{"formula": "Hf₂MoO₆", "sg": "Pbcn", "xc": "HSE06", "mean atomic volume [Å3/atom]": 12.0}
{"formula": "CoRh₂", "sg": "Immm", "xc": "r2SCAN", "mean atomic volume [Å3/atom]": 13.2}
{"formula": "zincblende magnesium sulfide", "observed": "MgS (Fm-3m): volume = 17.61 Å³/atom (diffraction)", "xc": "r2SCAN", "mean atomic volume [Å3/atom]": 22.7}
{"formula": "Ba₄Hf₃O₁₀", "sg": "I4/mmm", "xc": "HSE06", "mean atomic volume [Å3/atom]": 15.4}
{"formula": "Cs₂ZrO₃ (cesium zirconate)", "sg": "Cmcm", "xc": "HSE06", "mean atomic volume [Å3/atom]": 21.9}
{"formula": "Cu2MgSnTe4", "sg": "I-4", "xc": "r²SCAN+rVV10", "mean atomic volume [Å3/atom]": 29.5}
{"formula": "LiSrSb", "sg": "Pnma", "observed": "volume = 27.29 Å³/atom (diffraction)", "xc": "HSE06", "mean atomic volume [Å3/atom]": 27.4}
{"formula": "CdSnGeAsP", "sg": "P1", "xc": "r²SCAN+rVV10", "mean atomic volume [Å3/atom]": 23.8}
{"formula": "Cu₂BeGeTe₄", "sg": "I4̄", "xc": "HSE06+D3", "mean atomic volume [Å3/atom]": 24.4}
{"formula": "ScV₃O₉", "sg": "C2/c", "xc": "HSE06", "mean atomic volume [Å3/atom]": 16.7}
{"formula": "Mg(NH₃)₂Cl₂ (magnesium chloride diammoniate)", "sg": "Imma", "xc": "r²SCAN+rVV10", "mean atomic volume [Å3/atom]": 11.0}
{"formula": "C₆H₄BO₂Br", "sg": "C2/c", "observed": "volume = 12.09 Å³/atom (120 K, diffraction)", "xc": "r2SCAN", "mean atomic volume [Å3/atom]": 12.7}
{"formula": "Mn₄FeAl₅", "sg": "P4/mmm", "xc": "r2SCAN", "mean atomic volume [Å3/atom]": 13.7}
{"formula": "Gd₂Rh₂Hg", "sg": "P4/mbm", "xc": "r²SCAN+rVV10", "mean atomic volume [Å3/atom]": 20.8}
{"formula": "YAs₃Te₆", "sg": "P2₁/m", "xc": "r²SCAN+rVV10", "mean atomic volume [Å3/atom]": 30.0}
{"formula": "BaZrTe₃", "sg": "Pnma", "xc": "r2SCAN", "mean atomic volume [Å3/atom]": 34.4}
{"formula": "Fe₂Co", "sg": "I4/mmm", "xc": "r2SCAN", "mean atomic volume [Å3/atom]": 11.5}
{"formula": "YZn₁₀Al₂", "sg": "Fmmm", "xc": "r2SCAN", "mean atomic volume [Å3/atom]": 15.5}
{"formula": "Mn₂Ni", "sg": "Pnma", "xc": "r2SCAN", "mean atomic volume [Å3/atom]": 12.9}
{"formula": "CuCrRhSe₄", "sg": "Imma", "xc": "r2SCAN", "mean atomic volume [Å3/atom]": 19.6}
{"formula": "Mn₅CrO₈", "sg": "C2/m", "xc": "r²SCAN+U", "mean atomic volume [Å3/atom]": 11.1}
{"formula": "SrAu₃Ga₄", "sg": "P4/mmm", "xc": "r2SCAN", "mean atomic volume [Å3/atom]": 20.6}
{"formula": "Ti₃MoGa₂", "sg": "P3̄m1", "xc": "r2SCAN", "mean atomic volume [Å3/atom]": 15.6}
{"formula": "CeYRh₄", "sg": "F4̄3m", "xc": "r2SCAN", "mean atomic volume [Å3/atom]": 17.7}
{"formula": "chalcopyrite ZnSiAs2", "sg": "I-42d", "xc": "r²SCAN+rVV10", "mean atomic volume [Å3/atom]": 21.2}
{"formula": "Tl₂NiMn₂O₆", "sg": "R3̄", "xc": "HSE06", "mean atomic volume [Å3/atom]": 18.0}
{"formula": "ZrFe4Al8", "sg": "I4/mmm", "xc": "r2SCAN", "mean atomic volume [Å3/atom]": 14.1}
{"formula": "Mg2SnSiP4", "sg": "I-4", "xc": "r2SCAN", "mean atomic volume [Å3/atom]": 22.8}
{"formula": "cubic lead titanate", "observed": "PbTiO3 (P4mm): volume = 12.62 Å³/atom (298 K, diffraction)", "xc": "r2SCAN", "mean atomic volume [Å3/atom]": 12.2}
{"formula": "AlZr₄N₃", "sg": "Pm3̄m", "xc": "r2SCAN", "mean atomic volume [Å3/atom]": 14.1}
{"formula": "Ba3AlO5", "sg": "I4/mcm", "xc": "r2SCAN", "mean atomic volume [Å3/atom]": 16.9}
{"formula": "Si₂Se", "sg": "Cmcm", "xc": "rev-vdW-DF2", "mean atomic volume [Å3/atom]": 22.9}